UMo2 [#63] | OFR2 | calculated band gap: 0.00 eV
Cd2Hg4S3Se3 [#156], (0001) in-plane biaxial strain of +3.6%, no out-of-plane cell relaxation | r2SCAN0 | calculated band gap: 1.10 eV
BaSbO3 [#221], at p = 2 GPa | HSE06 hybrid DFT | calculated band gap: 0.00 eV; vs experimental value: BaSbO3 (breathing-distorted cubic perovskite, Fm-3m) at ambient pressure: smallest direct gap = 2.54 eV (powder, 300 K, diffuse reflectance spectroscopy)
Hg3TeSe2 [#36], ε = -3% along [001], all other strain components zero | r2SCAN meta-GGA | calculated band gap: 0.00 eV
C26H10F2N4S2 [P-1], at 3 GPa | rVV10 (remark: doubtful: the cell isn't fully relaxed) | calculated band gap: 0.38 eV
C18H16N4O2 [P-1], at 2 GPa | HSE06+D3(BJ) | calculated band gap: 2.36 eV
PtNiAl2 [#119] | DFT-LDA | calculated band gap: 0.00 eV
Ag2In2STe3 [#5] | HSE06 hybrid DFT | calculated band gap: 1.06 eV
GaB4As3PSb [#1] | PBE0 | calculated band gap: 2.18 eV
ordered MgSe0.125Te0.875 [#42], under biaxial strain of +0.75% in the (100) plane | WC | calculated band gap: 2.26 eV
UNi2 [Cmcm] | rVV10 | calculated band gap: 0.00 eV; vs experimental value: UNi2 (hexagonal Laves, P63/mmc): band gap = 0 eV (a metal, no gap)
CdCuAs [I41md] | r2SCAN meta-GGA | calculated band gap: 0.00 eV
AgSbTe2 [#38], at the lattice parameters of AuSbTe2 | HSE06 hybrid DFT | calculated band gap: 0.00 eV; vs experimental value: unstrained AgSbTe2 (rocksalt, Fm-3m): band gap = 0.01 eV
SnGeO3 [#14] | r2SCAN+rVV10 | calculated band gap: 2.10 eV
Rb2Li2ZrTe4 [#21] | CAM-B3LYP | calculated band gap: 5.01 eV
K3Rb2AuO2Te [P-4m2] | DFT (PBEsol) | calculated band gap: 1.35 eV
NpCl3 [#176] | HSE06 hybrid DFT | calculated band gap: 3.09 eV
PbTe [#186], at the lattice parameters of HgTe | PBE0 (remark: doubtful) | calculated band gap: 1.24 eV; vs experimental value: unstrained PbTe (Fm-3m): band gap = 0.3 eV (298 K)
Ru2As2TeSe [#2] | DFT (PBEsol) | calculated band gap: 0.67 eV
Ti3V2C3N2 [#139], at the lattice parameters of Hf3V2C3N2 | HSE06 hybrid DFT | calculated band gap: 0.00 eV
Au2Pb [#227] | DFT (PBEsol) | calculated band gap: 0.00 eV; vs experimental value: band gap = 0 eV (a metal, no gap)
Bi2Ge2Se7 [#12] | LAK | calculated band gap: 0.26 eV
Cd2HgZnS4 [Pm], +3% biaxial strain in the (001) plane | DFT (PBEsol) | calculated band gap: 0.54 eV
ZrCoNi [#63] | HISS | calculated band gap: 0.00 eV